Computed values

r2SCAN meta-GGA gives ZnGa2GeN4 (space group P-42m) an ε∞ (r2SCAN) of 5.63.
r2SCAN meta-GGA predicts that cubic V2GaAl20 (space group Fd-3m, cubic) has a volumetric mass density of 3.19 g/cm^3, an energy above the convex hull of competing phases of 35 meV atom⁻¹, an atomization energy per atom of 3.74 eV per atom and a DOS at the Fermi level of 0.37 per eV per atom.
r2SCAN meta-GGA gives orthorhombic YGaC (space group Cmcm, orthorhombic) a bulk modulus of 109 GPa.
r2SCAN meta-GGA gives orthorhombic Co2PtN (space group Cmcm, orthorhombic) a shear modulus G of 81 GPa and an elastic modulus (E) of 213 GPa.
HSE06 hybrid DFT gives orthorhombic Ga2Sn2S5 (space group Pna2_1, orthorhombic) a theoretical minimum direct band gap of 2.40 eV and a theoretical band gap including spin-orbit coupling of 2.27 eV. Experiment gives Ga2Sn2S5 (orthorhombic) a band gap of 2.02 eV.
r2SCAN meta-GGA predicts that tetragonal CaMnPt6Al2 (space group I4/mmm, tetragonal) has a shear modulus G of 51 GPa and an elastic modulus (E) of 138 GPa.
r2SCAN meta-GGA gives the triclinic NaSr15Ir8Ta8O48(1-10) surface (space group P1, triclinic) a surface energy per unit area of 1.43 J m-2.
r2SCAN meta-GGA predicts that tetragonal Sc2Ru3RhAl4 (space group P4mm, tetragonal) has a volumetric mass density of 6.73 g/cm^3, an energy above the convex hull of competing phases of 16 meV atom⁻¹, an atomization energy per atom of 5.48 eV per atom and a DOS at the Fermi level of 0.36 per eV per atom.
r2SCAN meta-GGA gives rhombohedral Ti26Pd27Sn25 (space group R3, rhombohedral) (remark: the magnetic order is undecided) a total magnetic moment per atom of 0.03 μ_B/atom.
HSE06 hybrid DFT gives rhombohedral MgMoN2 (space group R3m, rhombohedral) a theoretical electronic band gap of 1.36 eV.
r2SCAN meta-GGA predicts that the trigonal Ca23HgSb8(BO3)8(11-22) surface (space group P3, trigonal) has a surface energy per unit area of 0.95 J m-2.
r2SCAN meta-GGA predicts that Sc11Ge10 (space group I4/mmm) has a cell volume per atom of 19.2 Å³/atom.
r²SCAN+U gives orthorhombic YNiWO6 (space group Pna2_1, orthorhombic) an E_f of -2.39 eV per atom.
r²SCAN+rVV10 predicts that the orthorhombic Bi2In3S7(100) surface (space group Cmc2_1, orthorhombic) has a surface energy per unit area of 0.25 J m-2.
HSE06 hybrid DFT predicts that Ca3GeO (space group Pnma) has a theoretical minimum direct band gap of 0.68 eV. Experimentally, Ca3GeO (Imma) has an optical gap of 0.8 eV (from a Tauc plot for a direct gap, at room temperature, by diffuse reflectance, on a pressed powder).
r2SCAN meta-GGA gives a H_i center in hexagonal Cr4ZrN5 (space group P6_3/mmc, hexagonal) a H binding energy (one added atom) of -0.49 eV, a relaxation volume of one H interstitial of 2.9 Å^3 and a change in total magnetic moment of the cell on adding one H atom of 0.99 μB.